- gaseous WBr, name: tungsten monobromide: G0W0@ωB97X-D3(BJ)//ωB97X-D3(BJ) (remark: not checked against measurements) binding energy of occupied level 7 (counted from the highest, with levels of like energy grouped) 12.0 eV, binding energy of occupied level 8 (counted from the highest, with levels of like energy grouped) 23.1 eV
- one O atom on free-standing graphene with a four-atom hole (one C and its three neighbours) whose 6 rim atoms each carry one H, at the TS for diffusion through the layer: r2SCAN+rVV10 harmonic wavenumber of the guest with the sheet held still (highest mode) 641 cm-1, harmonic wavenumber of the guest with the sheet held still (2nd highest mode) 311 cm-1, harmonic wavenumber of the guest with the sheet held still (3rd highest mode) 241 cm-1
- zinc(II) oxide, defect pair of interstitial Li and a Cu-for-Zn substitution (Li_i–Cu_Zn), charge +1, spin 1/2, about C1 symmetry, nucleus: O with 1 Cu at 1.87 Å and 3 Zn at 1.97 to 2.00 Å, 1.87 Å from the atom with the most spin: DD-PBE0 on HSE06 geometries isotropic ¹⁷O hyperfine coupling a -9.49 MHz, axial ¹⁷O hyperfine coupling b (A∥ = a + 2b) -11.3 MHz, quadrupole coupling eQVzz/h of ¹⁷O -1.08 MHz, net spin on the atom (in its Voronoi cell) 0.060 electrons
- a-InZnO (In:Zn = 1:5), Zn atom (bonded to 4 O; 3.52 Å from the defect) at interstitial H (charge -1; as a hydroxyl; nearest metals Zn at 2.0 Å, Zn at 2.3 Å, Zn at 2.5 Å, Zn at 2.5 Å and Zn at 2.8 Å): HSE06 on r2SCAN geometries (remark: such values missed their lab check; a learned potential made the glass; it may ionize in a larger cell; metals trap two of the electrons, and in HSE06 such forms are almost never as stable as charge +1; the sign means little, as η is near 1) quadrupole coupling C_Q of ⁶⁷Zn 19.0 MHz
- 3C-silicon carbide in F-43m, native Si interstitial (Si_i), 3C polytype, charge +3, Td symmetry, atom: the defect's Si, with 4 C and 6 Si as neighbours: PBEsol at r2SCAN's lattice single-atom (Einstein) wavenumber (stiffest axis, with all other atoms held) 545 cm-1
- reaction SiH3CH3* → CH3* + SiH3* on Si-terminated TaSi2(10-12) precovered with 7.9 CH3 per nm², 1.53 nm² surface supercell: harmonic transition-state theory on optB88-vdW//rev-vdW-DF2 (remark: the same calculation in rev-vdW-DF2 missed its lab check on clean surfaces' barriers; the surface itself rearranges; the layer rearranges into a lower form than its reference; an adsorbed state may be short-lived; the layer has a lower arrangement that the search missed; the barrier may be too high, as the path starts above the reactants' lowest state; counts from the reactant's rearranged layer; the top may be too high, as its layer is in a higher form than the reactant's; further bonds break past the saddle) log10 of the forward rate constant in s⁻¹ (200 °C) -10.3, log10 of the forward rate constant in s⁻¹ (300 °C) -6.3, log10 of the forward rate constant in s⁻¹ (400 °C) -3.5
- Ir/Al(111) (single adatom, 1.5% biaxial compression): transition-state theory on r2SCAN+rVV10 (remark: not checked against measurements; the prefactor is assumed, and may be tenfold off) rate per path of exchange with a surface atom (25 °C) 870 s⁻¹, rate per path of exchange with a surface atom (100 °C) 100000 s⁻¹, rate per path of exchange with a surface atom (250 °C) 2.6e+07 s⁻¹, rate per path of exchange with a surface atom (400 °C) 6.1e+08 s⁻¹
- amorphous SiO2 surface with 4.1 fluorine atoms per square nanometer, etch step (*O)3SiF + FNO(g) → (*O)2SiF2 + *ONO (FNO breaking the Si-O back bond), attack on the 1.64 Å bond of the Si with pre-reaction bonds to F (1.56 Å) and O (1.61, 1.62, 1.64 Å), in a cell of 1.45 nm²: HSE06-D3(BJ)//r2SCAN+rVV10 (remark: not checked against measurements; one patch of a glass that a learned potential made; one site of one small amorphous model; the surface is metastable, as it has a lower form) adsorption energy before reaction (negative if bound) -0.22 eV, reaction energy (from the separated reactants to the product) -1.29 eV
- ZnTe (F-43m) with Cu on 6.25% of the Zn sites (1.1×10²¹ cm⁻³), periodic array of neutral dopants, at the undoped r2SCAN+rVV10 lattice, no spin-orbit coupling: LAK on r2SCAN geometries (remark: not checked against measurements) shift of the valence band edge on doping (aligned at the host's cores) 0.227 eV, spectral weight kept by the valence band edge 87 %, share of the valence band edge on Cu 15 %, shift of the conduction band edge on doping (aligned at the host's cores) 0.074 eV, spectral weight kept by the conduction band edge 98 %, share of the conduction band edge on Cu 1.3 %
- clean Mo(110), C atom (in C10H9Ni; bonded to H, 2 C and Ni; one of 4 alike) of reacted NiCp2 (split into C10H9Ni (on Mo) and H (on Mo)), adsorbed at a surface density of 0.89 × 10¹⁴ per cm²: PBEsol ΔSCF on r2SCAN+rVV10 geometries (remark: its lab check passed, but had no case like this; other products may be lower) core-level C 1s binding energy (from the Fermi level, calibrated to one measured line) 284.24 eV
- B4Ta3 in Immm: DFT-PBEsol lattice constant a 3.1236 Å, lattice constant b 3.2699 Å, lattice constant c 13.9669 Å; vs experiment: a = 3.133 Å (on the paper's own axes)
- α-niobium dioxide in I41/a, interstitial Li (Li_i): DFT-HSE06 (remark: a lower state may be missing; a less sure level; may be too deep; may be too shallow; this method missed its lab check) transition level above valence band (+1/0) 1.33 eV, transition level below conduction band (+1/0) 0.17 eV
- clean surface of HfO2 in the amorphous phase, surface O atom (bonded to H and 2 Hf; 0.4 Å below the adsorbate-free surface's top heavy atom) beside reacted MeOH (split into CH3O (on Hf) and H (on O)), adsorbed at a surface density of 0.84 × 10¹⁴ per cm²: HSE06 ΔSCF on r2SCAN+rVV10 geometries (remark: its lab check passed, but had no case like this; one small patch, and a learned potential made the glass; other products may be lower) core-level O 1s binding energy (from the vacuum level of the adsorbate-free surface, calibrated to one measured line) 537.27 eV, core-level O 1s binding-energy shift (relative to the substrate's own line) 1.65 eV
- InP(110) slab, initially bare, with F surface coverage of 20.4 atoms per square nanometre, removal of one surface atom as InF(g), surface unit cell of 1.47 nm²: rev-vdW-DF2//r2SCAN+rVV10 (remark: not checked against measurements; a rebuilt layer, which a real surface needn't reach; an upper bound) removal energy (at the easiest site found, with any ligands taken from the surface) 3.45 eV
- otherwise clean Ge(001)-2×1, reaction AlCl2* → AlCl* + Cl* (decomposition of an adsorbed fragment; the group's Cl moves to a surface Ge atom that is bonded to its site, and its Al atom bonds to a surface Ge atom that is two bonds from its site) at neighbouring atoms of two dimers in one row (Ge-AlCl2 and Ge-Cl), 2.56 nm² cell: transition-state theory on rev-vdW-DF2//r2SCAN+rVV10 (remark: r2SCAN+rVV10 missed its lab check on barriers; a higher saddle may lie on the way; a state with two lone dangling bonds may have a lower, spin-polarized form; the surface rearranged as it relaxed) log10 of the rate constant of crossing the barrier in s⁻¹ (300 °C) 0.3, log10 of the rate constant of crossing the barrier in s⁻¹ (400 °C) 2.1, log10 of the rate constant of crossing the barrier in s⁻¹ (500 °C) 3.5
- β-Si3N4(0001) substrate with reactive-site densities of 6.0 NH2/nm² and 6.0 NH/nm², reaction N-H* + MnCp2 → N-Mn(C5H5)* + CpH (first ligand exchange), surface cell area 1.50 nm²: RPBE//r2SCAN+rVV10 (remark: r2SCAN+rVV10 missed its lab check on barriers) activation barrier (from the adsorbed state) 1.23 eV, transition-state energy (relative to the separated reactants) 1.75 eV, reverse barrier (from the adsorbed products) 0.45 eV, overall barrier (largest rise from any state to a later one, desorption included) 1.75 eV